## trirutile-type magnesium tantalate, pressurized to 12 GPa
HSE06@PBE results
calculated electronic band gap: 5.0 eV
observed: MgTa2O6 (P42/mnm): optical gap = 4.28 eV (at an unstated temperature, from the absorption edge in transmission, on a single crystal)

## AsGa3InN3 in Cm
LDA results
calculated electronic band gap: 0.0 eV

## marcasite ruthenium diphosphide, +2% strain applied along the [100] axis
GW (G0W0 from PBE) results
calculated electronic band gap: 0.8 eV
observed: unstrained RuP2 (Pnnm): optical gap = 0.8 eV (single crystal, 298 K, contains 0.85 wt% Sn from flux, optical absorption edge)

## Zn2GeO4 in Fd-3m, on the lattice of Zn2SnO4
PBE results
calculated electronic band gap: 0.7 eV
observed: unstrained Zn2GeO4 (R-3): band gap = 4.68 eV

## BiInSe2Te, 2D form, -1% in-plane biaxial strain
PBE0@PBE results
calculated electronic band gap: 2.0 eV

## Ga2In6S3Se5 in Pm, (001)-plane biaxial strain: -0.8%
HSE06@PBE results
calculated electronic band gap: 1.4 eV

## Au2BiCl in R3m
PBEsol results
calculated electronic band gap: 0.0 eV

## paraelectric LiNbO3 in R-3c
HSE06@PBE results
calculated electronic band gap: 4.5 eV
observed: LiNbO3 (phase not stated): band gap = 4.19 eV (6 K, indirect, optical absorption)

## Hf3Zr5N8 in P-6m2, P-6m2 order with 12% unlike pairs
PBEsol results
calculated electronic band gap: 0.0 eV

## AlGaN2 in P3m1, +3% strain along [0001], no Poisson relaxation
PBE0 results
calculated electronic band gap: 4.6 eV

## GeSe2 in I-42d
HSE06@PBE results
calculated electronic band gap: 2.4 eV
observed: GeSe2 (amorphous): optical gap = 2.2 eV (optical absorption)

## KLaSn2O6 in I-42m
HSE06@PBE results
calculated electronic band gap: 2.9 eV

## iron antimonate in F222, +2.4% (100) biaxial strain, out-of-plane dimension fixed
PBE results
calculated electronic band gap: 1.3 eV

## R-phase bismuth ferrite, pressurized to 2.5 GPa
HSE06 results
calculated electronic band gap: 3.3 eV

## Ge6Sn2Se7Te in Pm
HSE06@PBE results
calculated electronic band gap: 0.5 eV

## Al2As6Ga3In in P3m1, (11-20)-plane biaxial strain: -1%
HSE06@PBE results
calculated electronic band gap: 1.0 eV